Calculated properties

Within DFT-HSE06, Rb2SeCl4IBr [I4mm, no. 107] (+2.25% [100]/[001] shear strain) is found to have a calculated smallest direct gap of 2.772 eV. Cs2SeF2Cl4 [I4/mmm, no. 139] was studied in r2SCAN+SOC, where its calculated smallest direct gap equals 3.030 eV. Within DD-RSH-CAM, antifluorite Li2O (+0.5% strain applied along the [001] axis) is found to have a calculated smallest direct gap of 9.147 eV. HgBeZn2S2Se2 [P2, no. 3] (+4.5% [001]/[010] shear strain) was studied in evGW@r2SCAN, where its calculated smallest direct gap equals 2.405 eV. BeCdHgSe3 [P3m1] was studied in HSE03, where its calculated smallest direct gap equals 1.071 eV. SiS2 [Pna21, no. 33] was studied in DFT (LDA), where its calculated smallest direct gap equals 2.946 eV. Within mBJ, Mg2CdO3 [Immm, no. 71] is found to have a calculated smallest direct gap of 4.383 eV. Be2Zn3CdSe2Te4 [C2, no. 5] (+2% strain applied along the [100] axis) was studied in DFT-HSE06, where its calculated smallest direct gap equals 2.148 eV, its energy relative to the unstrained cell equals 1.653 meV/atom and its uniaxial stress, positive in tension equals 1.055 GPa. SrAg2PbCl6 [R-3] (+1.5% uniaxial strain along [1-100], other dimensions held) was studied in DFT-HSE06, where its calculated smallest direct gap equals 4.862 eV, its energy relative to the unstrained cell equals 0.773 meV/atom and its uniaxial stress, positive in tension equals 0.552 GPa. Within rMS-RPBEl, YAgOSe [P4/nmm] (on the lattice of LaAgOSe) is found to have a calculated smallest direct gap of 1.044 eV. Within PBEsol0+SOC, CdB2O4 [Cccm, no. 66] (uniaxial ε_[100] = +1.6%, ε⊥ = 0) is found to have a calculated smallest direct gap of 5.536 eV. Experimentally, unstrained LaAlO3 (R-3c) has a band gap of 5.6 eV (single crystal, optical measurement). Within AM05, rhombohedral LaAlO3 (-0.8% strain applied along the [0001] axis) is found to have a calculated smallest direct gap of 3.815 eV.